DFT results

WCoAs [P4/nmm]
functional: PBE
DOS near E_F (about ±0.2 eV): 0.875 states/eV per atom
spin polarization near the Fermi level: 10.24 %
maximum local spin moment: 0.262 μB

B2 NiMn [No. 221], (001) plane strained biaxially by +2%
functional: LDA
DOS near E_F (about ±0.2 eV): 0.665 states/eV per atom
average electron speed at the Fermi level: 3.946 10⁵ m/s
spin polarization near the Fermi level: -55.89 %
maximum local spin moment: 3.590 μB
⟨σ_∥⟩ (tension positive): 2.466 GPa

InAl₂P₂As [No. 44]
functional: PET-OMAD-S (machine-learned potential)
average volume per atom: 22.8 Å³ per atom

TiNbCo6 [P4/mmm]
functional: r2SCAN
average volume per atom: 11.4 Å³ per atom

Mg₃GaP [No. 221]
functional: PET-MAD-S 1.6 (machine-learned potential)
formation energy per atom: -0.06 eV atom⁻¹

rock-salt NaBr [No. 225], (001) plane strained biaxially by +1.5%
functional: PBEsol
average volume per atom: 26.7 Å³ per atom
expt.: unstrained NaBr (Fm-3m): volume 26.65 Å³/atom (305 K, diffraction)

InGa5As5Sb [P3m1], on the lattice of InGa5P5Sb
functional: PBE
remark: doubtful: the gap is so narrow that the bands may be crossed or inverted
computed minimum direct band gap: 0.104 eV

K2TeO3 [P-3], -3% biaxial strain in the (0001) plane
functional: PBEsol
remark: without LO-TO splitting
highest-frequency Γ mode without LO–TO splitting: 758 1/cm

AlTaO₄ [No. 12], (001) plane strained biaxially by +1.5%
functional: PBE
effective mass of electrons: 1.38 m₀

SrCoCO2 [P4/mmm]
functional: revPBE
DOS near E_F (about ±0.2 eV): 0.648 states/eV per atom
spin polarization near the Fermi level: -43.48 %
maximum local spin moment: 0.735 μB

ordered GeS₀.₅Se₀.₅ [No. 166]
functional: PET-OMAD-S (machine-learned potential)
lowest optical phonon frequency at Γ (imaginary shown as negative): -85.70 1/cm

Ni₂Al₃ [No. 164], cell parameters taken from Pt₂Al₃
functional: PBE
computed electronic band gap: 0.00 eV